Calculated properties

[r²SCAN] CuGa₅Te₈ (space group C2), Te-site Sb (SbTe) (site 1 of 4), 1 in every 24 substituted: a = 8.420 Å, b-axis lattice constant = 11.91 Å, lattice parameter c = 8.449 Å, mean dopant-site bond length (CN = 3) = 2.634 Å, ΔV_atom/V_atom = -0.558 %
[MS0] Sc₂Ag₂CrW₃O₁₆ (space group P4̄m2) (remark: doubtful: it includes the strain energy of another functional's geometry): ΔEf = -2.1 eV atom⁻¹
[r²SCAN] CuSbTe (space group P213), I substituting for Te, 1 in 8: density of states within about 0.4 eV of the Fermi energy = 0.529 states/eV per atom
[r²SCAN] Ga₈N₇P (space group Cm), neutral N vacancy defect (VN) (site 3 of 5), 32 atoms per supercell, pure elements as reference: defect formation energy = 3.4 eV
[vdW-DF3-opt2] ScSe₂ (space group P1̄), two-dimensional structure, 3-layer: ionization potential = 6.2 eV
[MACE-MPA-0 (machine-learned potential)] Na₃Bi₃ZrS₈ (space group R3̄m): c44 = 17.66 GPa, maximum zone-centre vibrational frequency of the computational cell = 278.0 cm-1, Poisson's ratio (Hill) = 0.248, longitudinal acoustic velocity (polycrystalline average) = 3.793 km/s, isotropic aggregate VS = 2.196 km/s, θD from elastic constants = 246.8 K
[PET-OMAD-S (machine-learned potential)] Sc3Zr (space group P-6m2), (11-20) surface, 4.9 Å film: surface energy per unit area = 1.3 J/m^2
[r2SCAN+D3(BJ)] silicon monoselenide (space group Cmc2₁), two-dimensional structure, 2-layer: hole effective mass (harmonic mean over directions) = 1.108 m_e
[r²SCAN] IrPd₃As₈ (space group R3̄), As-site P (PAs) (next to 1 As and 3 Pd), 1 in every 16 substituted: substitution energy E_sub = 0.0 eV
[PBEsol+DMFT] Mn2AlB2 MAB phase (space group Cmmm), Cr substituting for Al, 1 in 5: largest long-lived d-shell local moment in the paramagnetic state = 2.589 μB, largest instantaneous d-shell magnetic moment = 3.062 μB
[r²SCAN] Cs₂ZnF₅ (space group P4/mmm): cell volume per atom = 21 Å3/atom
[r²SCAN] chalcopyrite copper aluminum selenide, Cu-site In (InCu), with 25% indium: a = 5.864 Å, lattice parameter c = 10.99 Å, mean dopant-site bond length (CN = 4) = 2.909 Å, ΔV_atom/V_atom = 9.264 %
[HSE06] GaAl₄P₄As (space group I4̄), P-site Si (SiP), 1 in every 16 substituted (remark: doubtful: it includes the strain energy of another functional's geometry): substitution energy E_sub = 3.0 eV
[GGA-PBEsol] Rh2Ga5 (space group P-1), neutral Ga vacancy (12-fold site), 28-atom cell, Rh-rich: defect formation energy = 0.6 eV
[r²SCAN] Au₃In₃BiSb₂ (space group P3m1), Au-site Hg (HgAu) (next to 4 In and 4 Sb), 1 in every 12 substituted: a = 4.631 Å, lattice parameter c = 12.56 Å, mean dopant-site bond length (CN = 8) = 3.050 Å, ΔV_atom/V_atom = 1.364 %
[optB88-vdW] TaRu₃Si₂(110) (space group P4/mmm), 8.2 Å thick layer: work function Φ = 5.1 eV
[PET-OMat-S (machine-learned potential)] K₂CaCdSb₂ (space group P4̄m2), Cd-site Bi (BiCd), 1 in every 4 substituted: substitution energy E_sub = 0.9 eV
[HSE06] tetragonal strontium iron molybdenum oxide(100) (space group I4/m), 5.5 Å thick layer: magnetization M = 0.4 μB per atom
[vdW-DF] MgRh₂Ni(100) (space group I4̄m2), 3.7 Å thick layer: calculated bandgap = 0.0 eV
[HSE06] Ta₇Mo (space group P2/m), neutral antisite Mo on the Ta sublattice (MoTa) (site 2 of 4), 32-atom supercell, Ta-rich conditions (remark: doubtful: it includes the strain energy of another functional's geometry): defect formation energy = 0.1 eV
[r²SCAN] monoclinic zirconium(IV) molybdate (space group C2/c): a = 11.53 Å, b-axis lattice constant = 7.890 Å, lattice parameter c = 7.483 Å, D_calc = 4.748 g/cm^3, mean nearest-neighbour distance = 1.831 Å, lattice angle β of the conventional cell = 122.3 degrees; vs expt.: a = 11.433, b = 7.935, c = 7.46 Å (single crystal, single-crystal diffraction, on the paper's own axes), density 4.771 g/cm³ (monoclinic, powder, X-ray density, X-ray diffraction)
[TASK] V2Pd5 (space group C2/c): magnetization M = 0.7 μB per atom
[LDA] SnTiNb₂S₈ (space group C2), two-dimensional structure, layer count 1: density of states within about 0.2 eV of the Fermi energy = 0.410 states/eV per atom
[HISS+SOC] PbGeTeO₆(112̄0) (space group P312), 5.1 Å thick layer: calculated bandgap = 5.2 eV
[GGA-PBEsol] NiCuAl₃(112̄0) (space group R3m), 6.9 Å thick layer: surface energy per unit area = 1.5 J/m^2
[r²SCAN] Y₅Zn₂Bi (space group I4/mcm), Zn-site Pd (PdZn), 1 in every 8 substituted: substitution energy E_sub = -1.1 eV
[r²SCAN] Zr₆InC (space group R3̄): a = 8.643 Å, lattice parameter c = 7.813 Å, D_calc = 6.645 g/cm^3, mean nearest-neighbour distance = 2.380 Å, shortest interatomic distance = 2.265 Å
[r2SCAN+SOC] TiTaW₂(110) (space group F4̄3m), 11.2 Å thick layer: work function Φ = 4.7 eV
[GGA-PBEsol] BaCdOS (space group P63mc): lowest q = 0 optical phonon frequency ν_opt (minus sign if imaginary) = 46.70 cm-1
[r²SCAN] ZnV₂O₄ (space group R3m), neutral antisite vanadium on the Zn sublattice (6-fold site), 28 atoms per supercell, pure elements as reference (remark: doubtful: the run may have ended in a false, metastable or unconverged electronic or spin state): defect formation energy = -1.9 eV
[r²SCAN] rubidium bisulfide(112̄0) (space group R3m), 12.9 Å thick layer: CBM depth below vacuum = 1.3 eV
[r2SCAN+SOC] La2Rh3Ge (space group R-3m), neutral La-on-Rh antisite, 24-atom cell: density of states within about 0.4 eV of the Fermi energy = 0.547 states/eV per atom